DFT results

Ti3CrMn2C [Fd-3m] | r²SCAN | bulk modulus 120 GPa
Pt2Al3Si [Pmma] | r²SCAN | bulk modulus 153 GPa
In23C40F37 [P1], NSP calculation | r2SCAN+rVV10 | bulk modulus 64 GPa
BaIn2Sn2As2 [R-3m] | r2SCAN+rVV10 | bulk modulus 48 GPa
Ca2FeRh4B4 [Fmmm] | GGA-PBEsol | bulk modulus 160 GPa
P2SeS4 [C2/c] | r²SCAN | bulk modulus 8 GPa
Cr2O5 [Pmmn] | r2SCAN+U | bulk modulus 45 GPa
Mn4Ir2PtGa [Imm2] | r²SCAN | bulk modulus 162 GPa
LiV4Co2B12 [Immm] | r²SCAN | bulk modulus 273 GPa
Ir2MnGa [P4/mmm] | GGA-PBEsol | bulk modulus 250 GPa
LiGeBO3 [Cc] | r²SCAN | bulk modulus 43 GPa
Ba3La2V5O15 [P4/mmm] | r²SCAN | bulk modulus 173 GPa
MgHfPt2Sb2 [I-42d] | r2SCAN+rVV10 | bulk modulus 128 GPa
LaSc(BH4)6 [Fm-3] | r²SCAN | bulk modulus 31 GPa
BaLaFeMoO6 [P21/m] | r2SCAN+U | bulk modulus 168 GPa
Ca2HfMnC2N2 [P63/mmc] | r²SCAN | bulk modulus 145 GPa
Fe4Pt [R-3m] | r²SCAN | bulk modulus 189 GPa
GaSbTe [R-3m] | r2SCAN+rVV10 | bulk modulus 23 GPa
Mg6Ni3Fe2O12 [P-3m1] | r2SCAN+U | bulk modulus 178 GPa
LiNbFe2SiP [P4/nmm] | r²SCAN | bulk modulus 112 GPa
BeTe [F-43m] | r²SCAN | bulk modulus 59 GPa [measured: bulk modulus = 66.8 GPa]
KBa2RuNb2O9 [P2/m] | r²SCAN | bulk modulus 180 GPa
Li2LaFe4As4 [I4/mmm] | r²SCAN | bulk modulus 68 GPa
NaHgAs [Fddd] | r2SCAN+rVV10 | bulk modulus 29 GPa
Na3HgBiO [Cmcm] | r²SCAN | bulk modulus 30 GPa
BiOF [Pbcm] | r²SCAN | bulk modulus 60 GPa
WReC [P63mc] | r²SCAN | bulk modulus 382 GPa
α-quartz-type BPO4 | r²SCAN | bulk modulus 96 GPa [measured: BPO4 (I-4): bulk modulus = 56 GPa (powder, high-pressure X-ray diffraction)]
Fe2Pd3CuAl6 [P4/mmm] | r²SCAN | bulk modulus 150 GPa
MoCrInC [P-6m2] | GGA-PBEsol | bulk modulus 175 GPa
BeAlAsTe [P3m1] | r2SCAN+rVV10 | bulk modulus 68 GPa
α-ThSi2-type LaSi2 [I41/amd] | r²SCAN | bulk modulus 82 GPa